DFT results

r²SCAN run on rocksalt LiH, geometry from r2SCAN plus rVV10 nonlocal correlation finished: electronic permittivity = 3.90; vs experiment: electronic permittivity 3.6 (low temperature)
BLYP run on antimonselite (Sb2Se3) (remark: it relaxed far from the starting structure) finished: electronic permittivity = 7.57; vs experiment: electronic permittivity 13.7 (in the basal plane)
PBE+U run on ZnMoO4 in P-1 finished: electronic permittivity = 3.61
HSE06 run on CdCl2-type CoCl2, structure relaxed with r2SCAN+D3 (remark: on the structure from r²SCAN+D3) finished: electronic permittivity = 3.42
PBE run on LaPO4 in P21/c finished: electronic permittivity = 3.55
HSE06+D3 run on orthorhombic perovskite NdScO3 finished: electronic permittivity = 4.25
HSEsol run on chalcopyrite-type ZnGeP2 finished: electronic permittivity = 9.76; vs experiment: electronic permittivity 10.07 (chalcopyrite)
B3LYP run on LiZnPO4 in Cc finished: electronic permittivity = 2.47
r2SCAN with independent particles and HSE06's gap run on spinel CdCr2Se4 in Fd-3m, geometry optimized with r2SCAN finished: electronic permittivity = 8.84; vs experiment: electronic permittivity 9 (spinel, 79 K)
r²SCAN run on ilmenite-type MgTiO3 finished: electronic permittivity = 4.34
revPBE+D3 run on spinel ZnGa2O4 in Fd-3m finished: electronic permittivity = 4.20; vs experiment: electronic permittivity 3.78 (single crystal, infrared ellipsometry)
HSE06 run on zinc-blende GaP in F-43m finished: electronic permittivity = 8.92; vs experiment: electronic permittivity 9.08